Simulation summary

Ac6IrO12 (R-3) by HSE → theoretical band gap Eg 2.26 eV
yttrium arsenide Y6As5 (C2/m, no. 12), (131) surface by r²SCAN → E_surf 0.76 J m⁻²
Mg2TeSe (R3m, no. 160) by DD-RSH-CAM with spin-orbit coupling → theoretical band gap Eg 3.07 eV
chalcopyrite MgSiAs2 (I-42d, no. 122) by HSE → κL along the highest-κL direction (BTE, HSE06, 300 K) 19.93 W/(m·K)
PtGeSe (Pca21) by HSE06, with r²SCAN's spin-orbit correction → theoretical absorber energy bandgap (Eg) in the photodiode 0.85 eV
Mg-Zr-Ru compound MgZr5Ru6 (P-3m1, no. 164), spin-orbit: if heavy by r²SCAN → electrical resistivity of a square nanowire 8 nm wide at room temperature (r2SCAN, with any SOC correction) 27.6 μΩ·cm
Cu2HgGeSe3S (Cm, no. 8) by r²SCAN → B0 66 GPa
CaAl2O4-II by GGA-PBEsol → B0 86 GPa
Al3CrO6 (R3) by HSE06, on the structure from r²SCAN+U → electronic part of the relative permittivity (εel) 3.54
La2UTc2 (P4/mbm) by r²SCAN+rVV10 → crystallographic density Dx 10.34 g/cc, E_hull (compound itself excluded from the hull) 213 meV per atom, atomisation energy per atom 5.49 eV atom⁻¹, density of states at the Fermi energy 1.02 per eV per atom
calcium gallium nitride Ca3Ga2N4 (C2/c, no. 15) by r²SCAN → ΔHf -0.93 eV atom⁻¹
strontium manganese oxide Sr2Mn2O5 (Pbam, no. 55) by r²SCAN → average volume per atom 12.5 Å³ per atom; vs observed: volume = 12.58 Å³/atom (diffraction)